Debye temperature: theory against experiment

fcc La
- measured: 142 K (β, fcc)
- measured: 132 K (fcc)
- measured: 140 K (compiled low-temperature limit)
- calculated, DFT (LDA): 168.7 K
- calculated, PET-OMAD-S (machine-learned potential): 51.11 K
- calculated, r2SCAN+rVV10: 135.8 K
- calculated, DFT (r2SCAN): 128.5 K
- calculated, DFT-PBEsol: 163.2 K

Ni2SiO4 (Pnma)
- measured: 622.2 K (olivine, 298 K, from elastic constants, from Hill average of measured single-crystal elastic constants, Brillouin scattering)
- calculated, r2SCAN+U: 622 K

YTe3 (Cmcm)
- measured: 184 K (in the charge-density-wave state, from the low-temperature heat capacity, on a single crystal)
- measured: 183.8 K (single crystal, calorimetric, relaxation calorimetry)
- calculated, DFT (LDA): 198 K
- calculated, DFT-PBE: 98.1 K
- calculated, r2SCAN+D3: 197 K
- calculated, DFT (r2SCAN): 169 K
- calculated, LAK: 149 K

η-carbide W6Co6C
- measured: 402 K (calorimetric, T^3 term of low-temperature specific heat)
- calculated, DFT (r2SCAN): 402 K

rutile-type SiO2
- measured: 1183 K (single crystal, from elastic constants, mean sound speed from measured single-crystal elastic constants)
- measured: 1152 K (stishovite, 298 K)
- calculated, PET-MAD-S 1.6 (machine-learned potential): 1194 K
- calculated, DFT (LDA): 1190 K
- calculated, DFT (r2SCAN): 1208 K
- calculated, DFT-PBEsol: 1169 K
- calculated, DFT-PBE: 1146 K

Sb2Te3 (R-3m)
- measured: 160 K
- measured: 157 K
- measured: 162 K
- calculated, SevenNet-l3i5+D3(BJ) (machine-learned potential): 168.6 K
- calculated, PBE+D3(BJ): 206.8 K
- calculated, DFT (LDA): 222.6 K

Ti5Si3 (P63/mcm)
- measured: 506 K
- calculated, r2SCAN, from the elastic constants: 641 K
- calculated, DFT (r2SCAN): 642 K

Mg3TeO6 (R-3)
- measured: 320 K
- calculated, DFT (r2SCAN): 617 K